With PBEsol, we obtain for tetragonal ordered PbSe$_{0.5}$Te$_{0.5}$ (I4$_1$/amd) an atomic volume of 31.0 Å^3/atom.
With PBEsol, we obtain for tetragonal ordered Cs$_{0.5}$Na$_{0.5}$MgBi (P4mm) an atomic volume of 35.2 Å^3/atom.
With r2SCAN, we obtain for tetragonal Pd$_2$AgAuSb$_8$ (I4/mmm) an atomic volume of 25.3 Å^3/atom.
With PET-OMat-S (machine-learned potential), we obtain for Ga2Al6N4SbAs3 (Cm) an atomic volume of 17.4 Å^3/atom.
With rVV10, we obtain for Ag2TcBr6 (R-3) an atomic volume of 26.8 Å^3/atom.
With MACE-MPA-0 (machine-learned potential), we obtain for tetragonal Ta$_4$N$_5$ (I4/m) an atomic volume of 11.3 Å^3/atom.
With PBEsol, we obtain for orthorhombic ScTaO$_4$ (Cmmm) an atomic volume of 11.8 Å^3/atom.
With r2SCAN, we obtain for monoclinic Sr$_2$GeAs$_2$ (P2$_1$/c) an atomic volume of 28.0 Å^3/atom.
Calculations on tetragonal LaAgGa$_2$Al (I-4m2) with SG4 yield an atomic volume of 19.9 Å^3/atom.
With PET-OMat-S (machine-learned potential), we obtain for trigonal Ni$_2$ZnAl$_2$ (P-3m1) an atomic volume of 13.9 Å^3/atom.
Calculations on monoclinic ordered In$_{0.6}$Al$_{0.2}$Ga$_{0.2}$P (Pm) with GFN1-xTB (tight binding) yield an atomic volume of 24.4 Å^3/atom.
With PBEsol, we obtain for rhombohedral Mg$_2$Pb$_2$SnS$_5$ (R-3m) an atomic volume of 22.0 Å^3/atom.
With PBEsol, we obtain for monoclinic CdSbP (C2) an atomic volume of 25.8 Å^3/atom.
Calculations on cubic MnAu$_2$Ga (Fm-3m) with PBEsol yield an atomic volume of 15.8 Å^3/atom.
With BEEF-vdW, we obtain for tetragonal TaAu$_4$ (I4/m) an atomic volume of 18.1 Å^3/atom.
Calculations on tetragonal Y$_5$SiSe$_4$ (I4/m) with PBEsol yield an atomic volume of 23.3 Å^3/atom.
With r2SCAN, we obtain for ZnGeWO6 (P-31c) an atomic volume of 10.1 Å^3/atom.
With HSE06, we obtain for Mg2SiO4 (Fddd) an atomic volume of 10.4 Å^3/atom. In the lab, Mg2SiO4 (Pnma) shows a volume of 10.37 Å³/atom (diffraction).
With r2SCAN, we obtain for rhombohedral CoPdSi$_4$ (R-3m) an atomic volume of 14.0 Å^3/atom.
With SevenNet-0 (machine-learned potential), we obtain for monoclinic Ta$_4$VB$_6$ (P2/m) an atomic volume of 10.4 Å^3/atom.
With vdW-DF3-opt2, we obtain for tetragonal WPtNi (I4mm) an atomic volume of 13.8 Å^3/atom.
With r2SCAN, we obtain for rhombohedral SrMg$_2$Pt (R3m) an atomic volume of 26.3 Å^3/atom.
Calculations on monoclinic Al$_2$Se$_3$ (Cm) with PET-MAD-S 1.6 (machine-learned potential) yield an atomic volume of 25.3 Å^3/atom. Measurements on Al2Se3 (Cc) find a volume of 24.63 Å³/atom (diffraction).
Calculations on orthorhombic TiCo$_6$Al$_5$ (Cmmm) with r2SCAN yield an atomic volume of 11.5 Å^3/atom.